Simulation summary

hcp osmium; r2SCANh; characteristic Debye temperature Θ: 496 K [experiment: Debye temperature = 500 K (0 K)]
SrAuSi3 in I4mm; PBE0; characteristic Debye temperature Θ: 333 K [experiment: Debye temperature = 410 K (polycrystal, calorimetric, low-temperature specific heat)]